Crystal & Space group & Case & Method & Result & experiment \\
\hline
HgSO4 & F-43m, #216 & - & WC & lowest optical phonon at the zone centre (negative if imaginary) -153.7 cm⁻¹ & - \\
Rh2P & Fm-3m, #225 & - & PBEsol & lowest optical phonon at the zone centre (negative if imaginary) 252.9 cm⁻¹ & - \\
CdHgSe2 & P-4m2 & - & LDA & lowest optical phonon at the zone centre (negative if imaginary) 27.11 cm⁻¹ & - \\
fluorite-type NiSi2 & - & -0.75% biaxial strain in the (001) plane & GFN1-xTB (tight binding) & lowest optical phonon at the zone centre (negative if imaginary) 166.9 cm⁻¹ & - \\
w-BN & - & -3% uniaxial strain along [11-20] & PBEsol & lowest optical phonon at the zone centre (negative if imaginary) 467.9 cm⁻¹; mean electronic relative permittivity 4.637 & unstrained BN (zincblende, F-43m): electronic permittivity 4.5 \\
ilmenite-type LiAsO3 & - & +1.6% biaxial strain in the (0001) plane & PBEsol & lowest optical phonon at the zone centre (negative if imaginary) 196.3 cm⁻¹; mean electronic relative permittivity 3.688; long-wavelength refractive index (mean over directions) 1.921; birefringence (extraordinary less ordinary index) -0.250 & - \\
rock-salt NaBr & Fm-3m & -1.2% biaxial strain in the (001) plane & AM05 & lowest optical phonon at the zone centre (negative if imaginary) 117.1 cm⁻¹; mean electronic relative permittivity 2.859; long-wavelength refractive index (mean over directions) 1.691; birefringence (extraordinary less ordinary index) 0.000 & unstrained NaBr (Fm-3m): electronic permittivity 2.62 (square of refractive index, labelled sodium D line), refractive index 1.641 (at 589 nm, 298 K) \\
ordered AlSe0.5S0.5 & P-6m2, #187 & on the lattice of Ga2SeS & PBE+D3(BJ) & lowest optical phonon at the zone centre (negative if imaginary) 28.61 cm⁻¹; mean electronic relative permittivity 6.406; long-wavelength refractive index (mean over directions) 2.531; birefringence (extraordinary less ordinary index) -0.280 & - \\
CsO3Cl & R3m & +1.5% biaxial strain in the (11-20) plane & PBE & lowest optical phonon at the zone centre (negative if imaginary) 50.94 cm⁻¹; mean electronic relative permittivity 2.347; long-wavelength refractive index (mean over directions) 1.532 & unstrained CsO3Cl (R3m): refractive index 1.587 (powder, at 589 nm, in the basal plane, grain immersion in white light) \\
RbTaO3 & Amm2 & on the lattice of KTaO3 & PBE & lowest optical phonon at the zone centre (negative if imaginary) 49.05 cm⁻¹; mean electronic relative permittivity 5.574; long-wavelength refractive index (mean over directions) 2.361 & - \\
In2Ni & Fm-3m, #225 & - & PET-OMat-S (machine-learned potential) & lowest optical phonon at the zone centre (negative if imaginary) 128.1 cm⁻¹ & - \\
InSc2N3 & P4/mmm, #123 & - & r2SCAN & lowest optical phonon at the zone centre (negative if imaginary) 94.65 cm⁻¹ & - \\
GaN & P-6m2, #187 & - & r2SCAN+rVV10 & lowest optical phonon at the zone centre (negative if imaginary) -113.3 cm⁻¹ & - \\
C & - & two-dimensional structure & LAK & lowest optical phonon at the zone centre (negative if imaginary) 883.7 cm⁻¹ & - \\
Fe3Co3Mg2C2 & P-4m2, #115 & - & MACE-MPA-0 (machine-learned potential) & lowest optical phonon at the zone centre (negative if imaginary) 94.57 cm⁻¹ & - \\
L12 Pd3La & Pm-3m, #221 & -3% biaxial strain in the (001) plane & PET-MAD-S 1.6 (machine-learned potential) & lowest optical phonon at the zone centre (negative if imaginary) 89.11 cm⁻¹ & - \\